DFT results

[vdW-DF] orthorhombic ZrSnO3 in No. 38: calculated smallest direct gap = 2.606 eV
[r2SCAN] orthorhombic WCoO3F2 in No. 63: net magnetic moment = 0.00 μB per atom
[PBEsol] monoclinic In2S3 in No. 9, -4.5% [010] uniaxial strain: volume = 25.4 Å³ per atom [expt.: unstrained In2S3 (R-3c): volume = 21.83 Å³/atom (diffraction)]
[HSE06] orthorhombic WRh2MnO8 in No. 65, (100) biaxial strain, ε = -3.6%: largest spin moment on one atom = 2.960 μB
[HSE06] cubic Al12Mo in No. 204: density of states within about 0.4 eV of the Fermi level = 0.249 states/eV per atom
[HSE06+D3] InAlCl6 in C2: bulk modulus = 16 GPa
[PBEsol+DMFT] rhombohedral RuPdF6 in No. 148: largest lasting moment of a d shell in the paramagnet = 1.876 μB, largest instantaneous moment of a d shell = 2.083 μB
[vdW-DF-cx] orthorhombic RuOCl2 in No. 71, 2 GPa: density of states within about 0.2 eV of the Fermi level = 0.245 states/eV per atom, mean Fermi velocity = 7.173 10⁵ m/s
[LDA] monoclinic Al2CuS3I in No. 8 (remark: doubtful): hole mass (harmonic mean over directions) = 1.052 m_e
[r2SCAN] roquesite (InCuS2), +3% [100] uniaxial strain: calculated smallest direct gap = 0.349 eV [expt.: unstrained InCuS2 (chalcopyrite, I-42d): band gap = 1.5 eV (298 K)]
[r2SCAN] monoclinic AuAgRb2Cs2P2 in No. 5, sheared by +1.2% between the [010] and [100] axes: mean electron effective mass = 0.47 electron masses
[LC-ωPBE] tetragonal YNbO4 in I41/a: onset of strong absorption (10 per μm) = 11.39 eV, reflectance at 589 nm = 7.878 %, refractive index at 589 nm = 1.780, extinction coefficient at 589 nm = 0.000, refractive index at 193 nm = 1.883, extinction coefficient at 193 nm = 0.000
[PBEsol] cubic CO2 in No. 225: density of states within about 0.2 eV of the Fermi level = 0.635 states/eV per atom, mean Fermi velocity = 4.129 10⁵ m/s, energy relative to the Cc structure = 3067 meV/atom
[r2SCAN+rVV10] tetragonal CdPb4Se2Te3 in No. 107: volume = 30.9 Å³ per atom
[PBEsol] orthorhombic Al2In3Sb4As in No. 44: lowest optical phonon at the zone centre (negative if imaginary) = 35.06 cm⁻¹
[MACE-MPA-0 (machine-learned potential)] hexagonal InHf4C2As in No. 187: elastic constant C44 = 97.36 GPa, Poisson's ratio (Hill average) = 0.256, longitudinal speed of sound in a polycrystal = 4.764 km/s, transverse speed of sound in a polycrystal = 2.727 km/s, elastic Debye temperature = 352.0 K
[PBEsol] Ni3N in P6322, +1% biaxial strain in the (10-10) plane: density of states within about 0.2 eV of the Fermi level = 0.606 states/eV per atom, energy relative to the unstrained cell = 1.821 meV/atom, mean in-plane stress, positive in tension = 3.019 GPa
[BEEF-vdW] monoclinic GaMg in No. 12, -0.8% [001] uniaxial strain: density of states within about 0.2 eV of the Fermi level = 0.379 states/eV per atom, mean Fermi velocity = 10.77 10⁵ m/s
[SevenNet-l3i5 (machine-learned potential)] tetragonal RuLuCa2O6 in No. 123: lowest optical phonon at the zone centre (negative if imaginary) = -216.1 cm⁻¹
[r2SCAN] monoclinic C6H2Cl2O4 in No. 14, 6 GPa: hole mass (harmonic mean over directions) = 2.077 m_e
[Hartree-Fock+SOC] TaP in I41md, -1% uniaxial strain along [001]: volume = 16.3 Å³ per atom
[r2SCAN] tetragonal NiPtCoMn3 in No. 99 (remark: doubtful: it includes the strain energy of another functional's geometry): formation energy = -0.40 eV per atom
[GW (G₀W₀@r2SCAN)] C2Br3N in P21/c, at 1.5 GPa: calculated smallest direct gap = 5.897 eV
[rMS-RPBEl] trigonal Al6CuAgIr2 in No. 156: density of states within about 0.2 eV of the Fermi level = 0.246 states/eV per atom